| Compound | Space group | Method | Result | measured |
|---|---|---|---|---|
| cubic RbNbO3 | Fd-3m | r2SCAN | mean atomic volume 15.3 Å³ per atom | RbNbO3 (P-1): volume = 17.24 Å³/atom (diffraction) |
| triclinic IrZn4C3 | P1 | r2SCAN | formation energy from the elements -0.10 eV per atom | - |